trigonal Al2YScO6 in P-3m1 by HSE06 -> calculated lowest direct band-gap energy E_dir 5.806 eV
orthorhombic Zr2SrBa3O8 in Amm2 by HSE06@PBE -> calculated lowest direct band-gap energy E_dir 5.080 eV
anatase TiO2, (100) in-plane biaxial strain of +0.8% by LDA+U -> calculated lowest direct band-gap energy E_dir 2.696 eV [experiment: unstrained TiO2 (anatase, I41/amd): smallest direct gap 3.5 eV]
tetragonal InBP2 in P-4m2, (001) in-plane biaxial strain of +3%, no out-of-plane cell relaxation by PBE -> calculated lowest direct band-gap energy E_dir 0.407 eV
hexagonal Zn2MgO3 in P6_3mc by HSE06@PBE -> calculated lowest direct band-gap energy E_dir 3.184 eV [experiment: Zn2MgO3 (alloy, P63mc): band gap 3.99 eV (film, optical transmission)]
hexagonal SnNaP in P6_3mc by PBE+SOC -> calculated lowest direct band-gap energy E_dir 1.270 eV
α-InCuSe2 by B3LYP -> calculated lowest direct band-gap energy E_dir 0.859 eV [experiment: band gap 1.0 eV (chalcopyrite, direct)]
α-AlAgO2 by HSEsol -> calculated lowest direct band-gap energy E_dir 4.408 eV
rock-salt NaF in Fm-3m, +3% shear strain between [001] and [110] by PBE0@PBE -> calculated lowest direct band-gap energy E_dir 8.917 eV [experiment: unstrained NaF (Fm-3m): band gap 11.5 eV (approximate value)]
Sr2HfZrO6 in Pmm2, at 3 GPa by PBE0@PBE -> calculated lowest direct band-gap energy E_dir 6.457 eV
orthorhombic HfP2S6 in Fdd2 by PBE -> calculated lowest direct band-gap energy E_dir 2.349 eV
tetragonal MgB2H8 in P4_2nm by PBEsol -> calculated lowest direct band-gap energy E_dir 5.122 eV
monoclinic Ti3SrBa2O9 in Pm by WC -> calculated lowest direct band-gap energy E_dir 2.375 eV
wurtzite AlAs, (10-10) in-plane biaxial strain of -3% by PBEsol -> calculated lowest direct band-gap energy E_dir 1.375 eV [experiment: unstrained AlAs (zincblende, F-43m): smallest direct gap 3.14 eV (300 K, transmission)]
orthorhombic ordered Sc0.5Ga0.5N in Pna2_1 by B3LYP -> calculated lowest direct band-gap energy E_dir 4.967 eV
monoclinic ordered Sn0.625Ge0.375O in Cm by HSE06 -> calculated lowest direct band-gap energy E_dir 2.244 eV
rhombohedral SnMgO3 in R32 by PBE0@PBE -> calculated lowest direct band-gap energy E_dir 4.770 eV
SnSSe, sheet by SCAN -> calculated lowest direct band-gap energy E_dir 1.708 eV
orthorhombic TaCuS3 in Pnma by PBEsol -> calculated lowest direct band-gap energy E_dir 0.345 eV [experiment: band gap 1.24 eV (photoluminescence)]
tetragonal TiPbO3 in P4mm, uniaxial strain ∥ [110]: +4.5%, transverse dimensions constant by PBE -> calculated lowest direct band-gap energy E_dir 1.985 eV
LiH in Fm-3m by HSE06@PBE -> calculated lowest direct band-gap energy E_dir 3.983 eV
wurtzite AlSb, (0001) in-plane biaxial strain of +1.5% by PBE0 -> calculated lowest direct band-gap energy E_dir 1.989 eV [experiment: unstrained AlSb (F-43m): smallest direct gap 2.22 eV (300 K, optical)]
cubic Al5AgSe8 in F-43m, (001) in-plane biaxial strain of -1.5% by HSE06@PBE -> calculated lowest direct band-gap energy E_dir 1.378 eV
wurtzite InN in P63mc by r²SCANh -> calculated lowest direct band-gap energy E_dir 0.561 eV [experiment: band gap 0.7 eV (300 K, direct)]